{"compound": "PNCl2 (phosphonitrile chloride)", "space_group": "No. 33", "method": "rev-vdW-DF2", "volume [Å³/atom]": 21.8, "lab value": "PNCl2 (Pnma): volume = 23.65 Å³/atom (diffraction)"}
{"compound": "W3B2P2", "space_group": "No. 65", "system": "nonmagnetic calculation", "method": "PBE", "formation energy [eV/atom]": -0.18}
{"compound": "NaCoCl3", "space_group": "No. 9", "method": "PBE", "density [g/cm³]": 2.06, "cohesive energy [eV/atom]": 3.16}
{"compound": "RbNa5As2", "space_group": "Immm", "method": "HSEsol", "calculated least direct gap [eV]": 0.31, "density [g/cm³]": 2.32, "energy above competing phases [meV/atom]": 40}
{"compound": "W4FeCoB4", "space_group": "No. 83", "method": "r2SCAN", "volume [Å³/atom]": 10.4}
{"compound": "RbInS2", "space_group": "No. 140", "method": "DD-r2SCANH with spin-orbit coupling", "calculated band gap [eV]": 4.05}
{"compound": "MoSi2 (moly disilicide)", "space_group": "No. 66", "method": "PBE", "volume [Å³/atom]": 13.6, "lab value": "MoSi2 (I4/mmm): volume = 13.42 Å³/atom (diffraction)"}
{"compound": "HfRhSi", "space_group": "No. 62", "method": "r2SCAN", "density [g/cm³]": 10.97, "cohesive energy [eV/atom]": 6.61, "states at Fermi level [per eV per atom]": 0.64}
{"compound": "orthorhombic potassium magnesium trichloride", "method": "r2SCAN", "net magnetic moment [μB/atom]": 0.00}
{"compound": "U2SbTe", "space_group": "P4/mmm", "method": "PBE", "largest atomic moment [μB]": 2.69, "magnetisation [T]": 0.71, "size of the spin polarisation at Fermi level [%]": 82, "lead of parallel spins over the best other order [meV per magnetic atom]": 51}
{"compound": "VCl3 (vanadium trichloride)", "space_group": "No. 15", "method": "r2SCAN+U", "volume [Å³/atom]": 26.0, "lab value": "VCl3 (R-3): volume = 22.62 Å³/atom (diffraction)"}
{"compound": "LuCu5S4", "space_group": "C2/c", "method": "r2SCAN", "volume [Å³/atom]": 16.5}